Calculated properties

In experiments on NaFe2O3 (P-3m1), the volume is 10.42 Å³/atom (diffraction). With r2SCAN+U, we obtain for the sodium iron oxide NaFe2O3 (P2, No. 3) an average volume per atom of 10.6 Å³ per atom.
Calculations on BaCaSn (F-43m) with r2SCAN yield an average volume per atom of 43.1 Å³ per atom.
Calculations on the vanadium chromium iridium silicide V3Cr2IrSi2 (Pmm2, No. 25) with r2SCAN yield a net spin moment of 0.00 μB/atom.
With r2SCAN, we obtain for vanadium(II) chloride (Pnnm, No. 58) a net spin moment of 0.00 μB/atom.
With r2SCAN+U, we obtain for the lanthanum titanium oxide La2Ti4O11 (C2/m, No. 12) a net spin moment of 0.00 μB/atom.
With PBEsol+DMFT at 600 K, paramagnetic, we obtain for the lithium nickel chromium oxide Li3NiCr2O6 (P-1, No. 2) a largest unscreened (instantaneous) local moment along one axis within DMFT of 3.04 μ_B, a largest persistent on-site moment along one axis in the paramagnetic DMFT solution of 2.9 μ_B and a PM-phase electronic gap within DMFT of 2.4 eV.
Calculations on the zirconium niobium boride ZrNbB4 (Immm, No. 71) with r2SCAN yield an average volume per atom of 9.7 Å³ per atom.
With r2SCAN+U, we obtain for the sodium nickel aluminum oxide Na2NiAlO4 (P2/m, No. 10) an average volume per atom of 9.6 Å³ per atom.
With r2SCAN, we obtain for the lithium yttrium sulfide LiYS2 (R-3m, No. 166) a ΔHf of -2.12 eV per atom.
Calculations on Sr2CaMgSn2 intermetallic (P21/m, No. 11) with HSE06 yield a computed minimum direct band gap of 0.17 eV and a mass density of 4.06 g/cm3.
With r2SCAN+U+rVV10, we obtain for the vanadium molybdenum chloride VMoCl6 (F222, No. 22) a mass density of 3.12 g/cm3 and an energy relative to competing phases of 5 meV/atom.
With r2SCAN+rVV10, we obtain for LiTl2O2F3 (R-3m) a computed E_gap of 0.91 eV.